SrMg2As2 (P-3m1)
functional: HSE06
computed min. direct gap: 2.32 eV

Ca3Hf2O7 (Ccce)
functional: HSE06
computed min. direct gap: 5.61 eV

ordered Cd0.2Zn0.8Te (P3m1)
functional: HSE06
computed min. direct gap: 1.86 eV
computed band gap including spin-orbit coupling: 1.55 eV

CuBS2 (I-42d)
functional: HSE06
computed min. direct gap: 2.74 eV
density ρ: 4.06 g/cm3
decomposition energy (negative if stable): -47 meV/atom
measured: band gap = 3.61 eV (powder, UV-Vis diffuse reflectance)

ordered AlSb0.5P0.5 (I-42d)
functional: HSE06
computed min. direct gap: 1.80 eV
computed band gap including spin-orbit coupling: 1.71 eV
density ρ: 3.50 g/cm3
decomposition energy (negative if stable): 39 meV/atom

YAuTe2 (Cm)
functional: r2SCAN+rVV10
computed min. direct gap: 0.49 eV
computed band gap including spin-orbit coupling: 0.20 eV

MgHg2Se3 (Imm2)
functional: HSE06
computed min. direct gap: 0.93 eV
computed band gap including spin-orbit coupling: 0.83 eV
density ρ: 6.46 g/cm3
decomposition energy (negative if stable): 10 meV/atom

Cd2TiO4 (Fd-3m)
functional: HSE06
computed min. direct gap: 3.93 eV
computed band gap including spin-orbit coupling: 3.92 eV

orthorhombic LaInO3
functional: HSE06
computed min. direct gap: 4.39 eV

Y2GaCrO6 (P21/c)
functional: HSE06
computed min. direct gap: 4.53 eV
computed band gap including spin-orbit coupling: 4.53 eV

Al2Te4O11 (P21/c)
functional: r2SCANh
computed min. direct gap: 4.04 eV
computed band gap including spin-orbit coupling: 3.92 eV
density ρ: 5.07 g/cm3
decomposition energy (negative if stable): 1 meV/atom

ordered Mg0.5Zn0.5O (P3m1)
functional: HSE06
computed min. direct gap: 3.56 eV
measured: Mg0.5Zn0.5O (alloy, P63mc): band gap = 4.5 eV (film)